With GW (G₀W₀@HSE06), we obtain for Ga2Sc2AlN5 (space group R3m) (at 9 GPa) a theoretical smallest direct gap of 2.780 eV. With PBEsol, we obtain for Ag2 Cu1 Pt3 (space group P-3m1, No. 164) (+1% uniaxial strain along [11-20]) a lowest zone-center optical phonon frequency (negative if imaginary) of 34.61 cm⁻¹. With PBEsol+DMFT, we obtain for KLiPdF6 (space group P312) a long-time d-shell moment in the paramagnet (maximum over sites) of 0.037 μ_B and an instantaneous d-shell moment (maximum over sites) of 1.007 μ_B. Calculations on rhombohedral KNbO3 (space group R3m) (-1% biaxial strain in the (11-20) plane) with r2SCAN yield a lowest zone-center optical phonon frequency (negative if imaginary) of 176.4 cm⁻¹, an average high-frequency dielectric constant of 4.976 and a long-wavelength refractive index n_∞ averaged over polarisation directions of 2.231. Experiment gives unstrained KNbO3 (Amm2) an electronic permittivity of 4.5 (single crystal, at 1060 nm, square of refractive index at 1.06 um). Experiment gives unstrained KNbO3 (amorphous) a refractive index of 2.119 (barrier layer amorphised by He ion implantation, waveguide mode profiling). Calculations on Fe2 Ge1 Si1 Y1 (space group I4mm, No. 107) with LDA (remark: doubtful: it includes the strain energy of another functional's geometry) yield an enthalpy of formation of -0.70 eV per atom. Calculations on Ag8 Ba2 Hg1 Zn1 (space group P-6m2, No. 187) with mBEEF yield an enthalpy of formation of -0.24 eV per atom. With r2SCAN+rVV10, we obtain for Se3 Si2 (space group R-3m, No. 166) an enthalpy of formation of -0.22 eV per atom. With r2SCAN, we obtain for Al3P2As (space group C222) (at 4.5 GPa) a V/N of 20.3 Å³/atom. With AM05, we obtain for Br6 Cd1 K2 Sn1 (space group R3, No. 146) an enthalpy of formation of -1.35 eV per atom. With r2SCAN, we obtain for LaPt2Mg2 (space group P4/mmm) a V/N of 21.2 Å³/atom. With r2SCAN, we obtain for As1 Ga3 P2 (space group I-4m2, No. 119) (on the lattice of Al3P2As) a theoretical smallest direct gap of 1.704 eV. With r2SCAN, we obtain for LuAlCO (space group P63mc) (remark: without LO-TO splitting) a highest optical phonon frequency at Γ of 806 cm⁻¹. With r2SCAN, we obtain for Be1 Cu2 Sn1 Te4 (space group I-4, No. 82) (-0.8% uniaxial strain along [100]) a strain energy of 0.264 meV per atom and an axial stress under uniaxial loading (tensile positive) of -0.388 GPa. Calculations on As4 Cd1 Mg1 Si2 (space group I-4, No. 82) with PET-MAD-S 1.6+D3(BJ) (machine-learned potential) yield an elastic modulus C44 of 45.63 GPa, a VRH Poisson's ratio of 0.283, an isotropic aggregate V_P of 4.959 km s⁻¹, a transverse acoustic velocity v_T in polycrystalline form of 2.726 km s⁻¹ and an elastic-constant Debye temperature T_D of 316.8 K. Calculations on Li2 Nb2 O1 Se3 (space group P3m1, No. 156) with MS-PBEl yield an enthalpy of formation of -1.22 eV per atom. Calculations on Ba1 Cd1 La2 O5 (space group Immm, No. 71) (on the lattice of BaMgLa2O5) with r2SCAN+D3(BJ)-ATM yield a theoretical band gap E_g of 1.59 eV. With HSE06, we obtain for Lu2CuAl3 (space group P3m1) (on the lattice of Y2CuAl3) a theoretical band gap E_g of 0.00 eV. With RPA@PBEsol, we obtain for Co1 Rh3 (space group Pm-3m, No. 221) (remark: doubtful: it includes the strain energy of another functional's geometry) an enthalpy of formation of 0.01 eV per atom. With RS-DDH, we obtain for Ba1 N2 Zr1 (space group P4/nmm, No. 129) a theoretical smallest direct gap of 2.189 eV. In experiments on it, the smallest direct gap is 1.99 eV (298 K, diffuse reflectance). With PBEsol, we obtain for Ir1 Sn1 Te4 (space group P-1, No. 2) a density of electronic states g(E) within roughly 0.4 eV on either side of the Fermi level of 0.413 states/eV per atom. Calculations on Ac1 Na2 S3 Te1 Y1 (space group Pm, No. 6) with PBEsol (remark: doubtful) yield a harmonic average of the effective mass of holes over crystal directions of 0.536 m₀. With PET-OMat-S (machine-learned potential), we obtain for Al2 As3 B4 P1 Sb2 (space group Cm, No. 8) a V/N of 18.3 Å³/atom. With r2SCAN+rVV10, we obtain for Co1 Pt8 (space group I4/mmm, No. 139) (-0.75% biaxial strain in the (001) plane) a magnetization M of 0.45 μ_B/atom. Calculations on Mn2 Sb2 Sr1 (space group I4/mmm, No. 139) (at 0.5 GPa) with HSE06 yield a theoretical band gap E_g of 0.63 eV. With LDA, we obtain for Cu1 La1 Pd1 Zn1 (space group R3m, No. 160) (remark: doubtful: it includes the strain energy of another functional's geometry) an enthalpy of formation of -0.43 eV per atom. With PBEsol, we obtain for Hg1 S4 Se1 Zn4 (space group Imm2, No. 44) (remark: without LO-TO splitting) a highest optical phonon frequency at Γ of 315 cm⁻¹. Calculations on Au2BrI (space group P-421m) (at 1 GPa) with HSE06+D3(BJ) (remark: without LO-TO splitting) yield a highest optical phonon frequency at Γ of 244 cm⁻¹. Calculations on GeSn2Se6 (space group C2/m) with rVV10 yield a lowest zone-center optical phonon frequency (negative if imaginary) of 32.07 cm⁻¹. With PBEsol, we obtain for Ce2 O2 S1 (space group P-3m1, No. 164) (remark: without LO-TO splitting) a highest optical phonon frequency at Γ of 366 cm⁻¹. With HSE12s, we obtain for MnGaGe (space group Fmmm) a theoretical band gap E_g of 0.00 eV. Calculations on Au3 Bi1 In1 Sn1 (space group R3, No. 146) (+5.4% shear strain between [11-20] and [1-100]) with r2SCAN yield a density of electronic states g(E) within roughly 0.2 eV on either side of the Fermi level of 0.391 states/eV per atom, a strain energy of 1.502 meV per atom and a shearing stress of 0.438 GPa. With PBEsol, we obtain for Na1 O6 Sb1 Ti2 (space group C2/m, No. 12) a lowest zone-center optical phonon frequency (negative if imaginary) of -93.70 cm⁻¹, an average high-frequency dielectric constant of 5.330 and a long-wavelength refractive index n_∞ averaged over polarisation directions of 2.309.